Simulation summary

SnZnGePAs (P1, triclinic), (001)-plane biaxial strain: +2%, cell clamped out of plane | HSE03+SOC | calculated smallest valence-to-conduction band gap at the same k-point 0.490 eV
Cu₆SrF₈ (R3̄, rhombohedral) | HSE06 | calculated smallest valence-to-conduction band gap at the same k-point 1.964 eV
Pb₃SnO₆ (R3, rhombohedral) | optPBE-vdW (remark: without LO-TO splitting) | highest phonon wavenumber at q = 0 (without LO–TO splitting) 550 1/cm
In₃Cs₃P₂ (R3̄m, rhombohedral) | PBEsol | E_form -0.07 eV atom⁻¹
CuAsO4 (C2/m) | r2SCAN+D3(BJ) (remark: doubtful) | electron effective mass 5.09 mₑ
ordered InP₀.₁₂₅As₀.₅Sb₀.₃₇₅ (R3m, rhombohedral) | r2SCAN | E_form -0.30 eV atom⁻¹
C₆H₉N₃S₂ (P2₁, monoclinic), under 0.5 GPa | LDA | calculated energy gap 1.70 eV
Bi₂FeTa₆ (P6̄2m, hexagonal) | MACE-MPA-0 (machine-learned potential) (remark: without LO-TO splitting) | highest phonon wavenumber at q = 0 (without LO–TO splitting) 171 1/cm
Ag₂EuSi₂ (I4/mmm, tetragonal), under biaxial strain of +0.8% in the (110) plane | PBEsol | near-Fermi-level density of states (DOS, window half-width ≈ 0.2 eV) 1.414 states/eV per atom | spin polarization P close to the Fermi level 80.38 % | highest spin magnetic moment among all atomic sites 6.456 Bohr magnetons | E_strain 1.130 meV per atom | mean biaxial stress (tension positive) 1.341 GPa
ordered Rb₀.₅K₀.₅Cu₂Cl₂I (Pm, monoclinic), (100)-plane biaxial strain: +4.5%, cell clamped out of plane | PBEsol | electron effective mass 0.37 mₑ
Al₈CoTa₂Ti (Pmm2, orthorhombic) | PET-OMat-S (machine-learned potential) (remark: without LO-TO splitting) | highest phonon wavenumber at q = 0 (without LO–TO splitting) 384 1/cm
NbTiSb (Pnma, orthorhombic) | PBEsol | atomic volume 18.7 A^3/atom
Ge₂SiC (R3̄m, rhombohedral), under 1 GPa | GFN1-xTB (tight binding) | atomic volume 18.7 A^3/atom
ordered In₀.₅Al₀.₅P (P4̄m2, tetragonal), under 2 GPa | PET-OMAD-S (machine-learned potential) | atomic volume 22.2 A^3/atom
PbSi₇C₃Ge₅ (R3m, rhombohedral), under 8 GPa | BLYP | near-Fermi-level density of states (DOS, window half-width ≈ 0.4 eV) 0.103 states/eV per atom
AuPd₃ (Cmmm, orthorhombic) | CHGNet 0.3.0 (machine-learned potential) | VRH shear modulus G 17.71 GPa | Hill-averaged Young's modulus 51.11 GPa | isotropic Poisson ratio (VRH) 0.443 | polycrystalline longitudinal sound velocity 3.601 km/s | speed of sound (shear waves, polycrystal) 1.151 km/s | Debye temperature derived from elastic moduli 154.8 K
BiIrCa₂O₆ (P1̄, triclinic), keeping the Sr₂IrBiO₆ lattice | r2SCAN (remark: doubtful) | near-Fermi-level density of states (DOS, window half-width ≈ 0.2 eV) 0.382 states/eV per atom | spin polarization P close to the Fermi level -97.51 % | highest spin magnetic moment among all atomic sites 0.964 Bohr magnetons
Zr₂BN (Cmcm, orthorhombic) | rev-vdW-DF2 | near-Fermi-level density of states (DOS, window half-width ≈ 0.2 eV) 0.294 states/eV per atom
AlYGeO₅ (Pbam, orthorhombic), under biaxial strain of +4.5% in the (010) plane | r2SCAN | atomic volume 11.2 A^3/atom
ordered In₀.₇₅Ga₀.₂₅Se₀.₇₅S₀.₂₅ (Cm, monoclinic), under biaxial strain of +1% in the (100) plane | MACE-MPA-0+D3(BJ) (machine-learned potential) | E_strain 1.691 meV per atom | mean biaxial stress (tension positive) 0.939 GPa
Al₂GeO₂ (I4/mmm, tetragonal), keeping the Sc₂GeO₂ lattice | r2SCAN | near-Fermi-level density of states (DOS, window half-width ≈ 0.2 eV) 0.284 states/eV per atom
double perovskite OsCuBa₂O₆, under biaxial strain of -4.5% in the (001) plane | SevenNet-l3i5 (machine-learned potential) (remark: doubtful) | E_strain 7.216 meV per atom | mean biaxial stress (tension positive) -1.725 GPa
InCuAg₂S₄ (Fmm2, orthorhombic) | HSE06 | calculated energy gap 0.00 eV
RhIrMn₃Se₈ (Cm, monoclinic), under 2 GPa | OFR2 (remark: not the ground state) | near-Fermi-level density of states (DOS, window half-width ≈ 0.4 eV) 0.476 states/eV per atom | spin polarization P close to the Fermi level 19.54 % | highest spin magnetic moment among all atomic sites 3.898 Bohr magnetons
Al₉Cu₂ (P2₁/c, monoclinic) | HSE06 | calculated energy gap 0.00 eV
HgLi₂SiS₃Se (Cm, monoclinic) | HSE06 | calculated energy gap 2.72 eV
Bi₂SnZn (Pmmn, orthorhombic), uniaxial strain ε = -1% along [001] | r2SCAN | longest Zn–X distance (X = first-shell neighbor) 3.437 Å | average lateral strain 0.374 %
chalcopyrite lithium indium diselenide (I4̄2d, tetragonal) | HSE06 | E_form -1.02 eV atom⁻¹
Bi₃Ba₂Au₈As (Pm, monoclinic) | vdW-DF3-opt2 (remark: doubtful: it includes the strain energy of another functional's geometry) | E_form -0.27 eV atom⁻¹
Co₃Ta (I4/mmm, tetragonal) | PET-OMat-S (machine-learned potential) | atomic volume 12.1 A^3/atom [expt.: Co3Ta (Pm-3m): volume 12.36 Å³/atom (diffraction)]
ZnCu₂Zr₅ (I4/mmm, tetragonal) | PET-OMat-S (machine-learned potential) | VRH shear modulus G 38.62 GPa | Hill-averaged Young's modulus 102.3 GPa | elastic constant C11 137.2 GPa | elastic constant C12 72.30 GPa | elastic constant C13 78.08 GPa | elastic constant C33 140.2 GPa
A15 IrTi₃, uniaxial strain ε = +2% along [001] | MACE-MPA-0 (machine-learned potential) | E_strain 1.716 meV per atom | axial stress under uniaxial loading (tensile positive) 1.806 GPa